1. MoTa7Si4 (Immm), close pair: HSE (remark: doubtful: it includes the strain energy of another functional's geometry) interaction energy of the pair (negative for attraction) 0.157 eV
2. ordered GeHf0.5Ti0.5O3 (R3m), (11-20) surface, 5.6 Å film: r²SCAN electron affinity 3.06 eV
3. Cs2In3 (I4/mmm): GGA-PBEsol lattice constant a 6.933 Å, lattice constant c 16.28 Å, density 5.181 g/cm³, mean distance to the nearest neighbour 3.256 Å, mean distance from Cs to its 12 nearest neighbours 4.103 Å [measured: a = 6.91, c = 16.512 Å (diffraction)]
4. Sn3O4 (P21/c), Au at the Sn position (3-fold site), 1 in 12: HSE (remark: doubtful: it includes the strain energy of another functional's geometry) substitution energy 4.54 eV